Computed values

MgAl2S4 (space group Fd-3m), +0.5% biaxial strain in the (001) plane by HSE06 hybrid DFT → theoretical band gap 3.5 eV; vs expt.: unstrained MgAl2S4 (Pnma): band gap = 4.14 eV (single crystal, 300 K, optical energy gap)
thortveitite-type In₂Ge₂O₇, under 5 GPa by HSE06@PBE → theoretical band gap 4.0 eV; vs expt.: In2Ge2O7 (C2/m) at ambient pressure: band gap = 4.43 eV